Formula & Symmetry & Case & experimental value & Functional & Remark & Result \\
\hline
rutile tin dioxide & - & +2.4% (110) biaxial strain & unstrained SnO2 (P42/mnm): volume 11.92 Å³/atom (diffraction) & DFT (PBEsol) & - & cell volume per atom 12.6 Å3/atom \\
WMoS$_{2}$Se$_{2}$ & P$\bar{6}$m2, no. 187 & -1.5% (0001) biaxial strain & - & PET-OMat-S+D3(BJ) (machine-learned potential) & without LO-TO splitting & maximum zone-center phonon frequency (no LO-TO splitting) 458 1/cm \\
In$_{3}$GaSe$_{2}$S$_{2}$ & P3m1, no. 156 & +4.5% (0001) biaxial strain & - & DFT-LDA & doubtful: it includes the strain energy of another functional's geometry & ΔE vs. the undeformed cell 43.59 meV atom⁻¹ \\
γ-copper(I) bromide & - & +2% [111] uniaxial strain, lateral dimensions fixed & - & PBE+D3(BJ) & - & ΔE vs. the undeformed cell 1.840 meV atom⁻¹; uniaxial stress (tension positive) 1.252 GPa \\
MoSSe & Cm, no. 8 & -3.6% (100) biaxial strain & - & GFN1-xTB (tight binding) & - & hole effective mass (harmonic mean over directions) 1.161 m0 \\
NbWS$_{3}$Te & P3m1, no. 156 & -2% (0001) biaxial strain & - & PBE+D3(BJ) & doubtful & ΔE vs. the undeformed cell 7.079 meV atom⁻¹ \\
Co$_{3}$Cu$_{4}$Al & P3m1, no. 156 & - & - & PW91 & - & D(E) averaged from about 0.2 eV below to about 0.2 eV above E$_{F}$ 0.586 states/eV per atom; spin polarization near E$_{F}$ -43.70 %; max. atomic spin moment m$_{s}$ 1.657 μB \\
SnSi$_{4}$Ge$_{5}$ & Cm, no. 8 & +1.5% [010] uniaxial strain, lateral dimensions fixed & - & DFT (PBEsol) & - & calculated VBM–CBM gap 0.26 eV \\
Na$_{8}$Cu$_{3}$V$_{2}$O$_{10}$ & Cm, no. 8 & - & - & PBE+U & - & max. atomic spin moment m$_{s}$ 1.790 μB \\
W$_{2}$SSe$_{3}$ & P3m1, no. 156 & - & - & r2SCAN meta-GGA & doubtful: it includes the strain energy of another functional's geometry & E$_{form}$ -0.66 eV atom⁻¹ \\
Zn$_{4}$SiS$_{6}$ & Cc, no. 9 & - & - & DFT (PBEsol) & - & average distance from the Zn site to its 4 nearest neighbors 2.373 Å \\
zincblende indium phosphide & F$\bar{4}$3m, no. 216 & -4.5% (001) biaxial strain & unstrained InP (zinc blende, F-43m): band gap 1.34 eV (300 K) & HSE06@PBE & - & calculated min. direct gap 1.188 eV \\
monoclinic lithium zirconate & C2/c, no. 15 & -1% (001) biaxial strain & - & rigid-ion Morse (force field) & - & ΔE vs. the undeformed cell 1.370 meV atom⁻¹; mean in-plane stress σ$_{∥}$ (positive = tensile) -2.231 GPa \\
Zn$_{5}$Ga & P$\bar{6}$m2, no. 187 & -1.5% [1$\bar{1}$00] uniaxial strain & - & WC & - & uniaxial stress (tension positive) -1.998 GPa \\
Li$_{2}$SiO$_{3}$ (lithium metasilicate) & Cmc2$_{1}$, no. 36 & -0.8% (100) biaxial strain & unstrained Li2SiO3 (Cmc21): volume 9.84 Å³/atom (diffraction) & PET-OMat-S (machine-learned potential) & - & cell volume per atom 10.0 Å3/atom \\
Sn$_{2}$AuIn & Fm$\bar{3}$m, no. 225 & - & - & DFT (PBE) & - & E$_{form}$ 0.05 eV atom⁻¹ \\
CoBr$_{2}$ (cobalt(II) bromide) & - & sheet & - & DFT (PBE) & not the ground state; doubtful; without LO-TO splitting & maximum zone-center phonon frequency (no LO-TO splitting) 243 1/cm \\
HfTi3O8 & Cmmm & -3% biaxial strain in the (100) plane & - & GLLB-SC & - & electron band mass 0.95 m0 \\
BaSrRu2O6 & Amm2 & - & - & DFT (PBEsol) & - & cell volume per atom 12.4 Å3/atom \\
InGaS$_{2}$ & P$\bar{6}$m2, no. 187 & in the InGaSe$_{2}$ lattice & - & PBE+D3 & - & calculated min. direct gap 0.452 eV \\
SiC (silicon carbide) & P$\bar{6}$m2, no. 187 & - & SiC (moissanite, hexagonal, Z = 6, P63mc): density 3.218 g/cm³ & DFT (PBEsol) & - & ρ 3.126 g/cm3; mean nearest-neighbor separation 1.821 Å; cell parameter a 3.077 Å; c 10.39 Å; average distance from the C site to its 4 nearest neighbors 1.858 Å \\
Co$_{4}$SiGe$_{3}$ & R3, no. 146 & +1% (0001) biaxial strain & - & DFT (PBEsol) & - & cell volume per atom 11.8 Å3/atom \\
Au (gold) & Fm$\bar{3}$m, no. 225 & - & shear modulus 27 GPa, Young's modulus 79 GPa (fcc), C11 196 GPa (single crystal), C12 157 GPa (fcc, single crystal, 298 K) & DFT (PBEsol) & - & D(E) averaged from about 0.2 eV below to about 0.2 eV above E$_{F}$ 0.284 states/eV per atom; average Fermi velocity 13.38 10⁵ m/s; polycrystalline shear modulus in the Voigt-Reuss-Hill approximation 23.78 GPa; polycrystalline Young's modulus (Hill) 68.25 GPa; elastic tensor component C$_{11}$ 193.0 GPa; elastic tensor component C$_{12}$ 166.5 GPa \\
SnSe$_{2}$ (tin diselenide) & - & sheet, ε$_{biax}$ = -1.2% in plane & - & DFT (PBE) & - & ΔE vs. the undeformed cell 3.029 meV atom⁻¹; mean normal membrane stress (tension positive) -0.944 N/m \\
La$_{3}$AgAu$_{2}$O$_{6}$ & C2/m, no. 12 & - & - & DFT (PBEsol) & - & cell parameter a 6.629 Å; b lattice parameter 11.48 Å; c 6.360 Å; ρ 7.426 g/cm3; mean nearest-neighbor separation 2.100 Å; conventional-cell β 110.4 ° \\
CdCrSe$_{2}$ & R3m, no. 160 & +2% [11$\bar{2}$0] uniaxial strain & - & DFT (PBEsol) & - & cell volume per atom 25.7 Å3/atom \\
LaMnSi$_{2}$ & Cmcm, no. 63 & -1% (100) biaxial strain & LaMnSi2 (Cmcm): net moment 0.45 μB/atom (extrapolated to infinite field, at 4.2 K, by magnetic measurements, on a polycrystal) & DFT-LDA & - & magnetic moment per atom 0.40 Bohr magnetons per atom \\
HfZrN$_{2}$ & P4/mmm, no. 123 & - & - & PET-OMat-S (machine-learned potential) & - & polycrystalline shear modulus in the Voigt-Reuss-Hill approximation 131.7 GPa; polycrystalline Young's modulus (Hill) 335.4 GPa; elastic tensor component C$_{11}$ 413.2 GPa; elastic tensor component C$_{12}$ 208.8 GPa; elastic tensor component C$_{13}$ 118.7 GPa; elastic tensor component C$_{33}$ 503.5 GPa \\
NbTaSi$_{4}$ & F222, no. 22 & - & - & SCAN & doubtful: it includes the strain energy of another functional's geometry & E$_{form}$ -0.43 eV atom⁻¹ \\
Cu$_{2}$CdSiSe$_{4}$ & I$\bar{4}$, no. 82 & - & - & RPBE & - & electron band mass 0.10 m0 \\
L12 NiPt3 & Pm-3m & - & - & DFT (PBEsol) & - & bulk modulus B 271 GPa \\
Gd2CuO4 & I4/mmm & +3% biaxial strain in the (001) plane & - & r2SCAN meta-GGA & - & magnetic moment per atom 2.02 Bohr magnetons per atom \\